Simulation summary

DFT (PBEsol) run on TaGeSi [P3212], (0001) surface, 6.6 Å film finished: work function = 4.30 eV
DFT (PBE) run on Cs2S3 [Cmc21], (100) surface, 3.9 Å film finished: surface energy = 0.18 J/m2
DFT (PBE) run on NiAs-type TiS, (10-10) slab, 8.3 Å film finished: density of states within about 0.2 eV of the Fermi level = 1.119 states/eV per atom
DFT (PBE) run on bcc Fe [Im-3m], (001) surface, 11.2 Å film finished: work function = 3.96 eV [experiment: work function 4.67 eV ((001) face)]
PBE+D3(BJ) run on Mo₃ReS₈ [#25], neutral S vacancy defect (site 3 of 4), 24-atom cell finished: mean outward shift of the defect site's first shell of neighbours = -0.019 Å, largest shift of a host atom = 0.042 Å
PET-OMat-S (machine-learned potential) run on AlCu [#166], (11-20) slab, 7.0 Å film finished: surface energy = 1.23 J/m2
DFT (PBE) run on Ag₂S [#63], (100) slab, 4.6 Å film (remark: doubtful: it includes the strain energy of another functional's geometry) finished: surface energy = 0.17 J/m2
DFT (PBE) run on GaAlP₂ [#160], (11-20) slab, 7.7 Å film finished: electron affinity = 4.37 eV
PBE0@PBE run on NaNbO3 [R3c], (11-20) surface, 5.4 Å film finished: calculated smallest direct gap = 6.001 eV [experiment: bulk NaNbO3 (Pbcm): smallest direct gap 4.45 eV (295 K, spectroscopic ellipsometry)]
DFT (PBEsol) run on MnFe5 [C2/m], (100) surface, 10.2 Å film finished: surface energy = 3.15 J/m2
r2SCAN meta-GGA run on Cd₅S₂SeTe₂ [#8], I atom occupying a S lattice site (site 2 of 2), 1 in 6 finished: lattice constant a = 7.708 Å, lattice constant b = 4.447 Å, lattice constant c = 18.27 Å, mean distance from the doped site to its 4 nearest neighbours = 3.081 Å, change in volume per atom = 3.946 %
DFT (PBEsol) run on RuNi₇Si₄ [#12], (100) slab, 10.1 Å film finished: work function = 4.45 eV